Calculated properties

Compound; Space group; Case; Theory; Remark; Result; lab value
AgSn2InTe4; P2/m; neutral Sn-on-Te antisite (next to 1 Ag, 2 In and 3 Sn), 32-atom cell, from the pure elements; MACE-MPA-0 (machine-learned potential); -; formation energy 0.73 eV; -
ordered Sr0.5Ca1.5Zn(110) surface; P4mm; 10.5 Å thick film; HSE06 hybrid DFT; -; work function 2.91 eV; -
MgBi2Te4; R-3m; 2D form, 1 monolayer; r2SCAN+D3(BJ); -; formation energy -0.43 eV per atom; -
RhPd3Te6; R3; In(Pd) (site 2 of 3), sublattice concentration 1/12; HSE06 hybrid DFT; doubtful; density of states within about 0.4 eV of the Fermi level 0.396 states/eV per atom; -
Nb2CSe2; R-3m; 2D form, 2-layer-thick film; HSE06+D3(BJ); doubtful: the differences between the cells may be largely numerical noise or rounding; work function 5.14 eV; -
Sc3VRu4; P4/mmm; (110) surface, 6.6 Å film; r2SCAN meta-GGA; -; density of states within about 0.2 eV of the Fermi level 0.885 states/eV per atom; -
L12 Pd3Sn; Pm-3m; Ta(Pd), sublattice concentration 1/24; HSE06 hybrid DFT; -; theoretical gap between filled and empty levels 0.000 eV; -
CsGaS3; P21/c; -; HSE06 hybrid DFT; -; "theoretical widest gap near the Fermi level 3.625 eV; theoretical gap between filled and empty levels 3.625 eV"; optical gap 2.78 eV (at an unstated temperature, by diffuse reflectance spectroscopy, on a powder)
K2Pd3Te4(001) surface; Fmmm; 20.2 Å thick film; DFT-LDA; -; theoretical band gap 0.35 eV; -
CaCd2SbBr3; P4/mmm; -; mBEEF; -; density of states within about 0.4 eV of the Fermi level 0.270 states/eV per atom; -
HfMoAs; P-62m; -; DFT (PBEsol); -; formation energy -0.73 eV per atom; -
rutile VO2; -; F(O), sublattice concentration 1/16; DFT (PBEsol); -; substitution energy -0.87 eV; -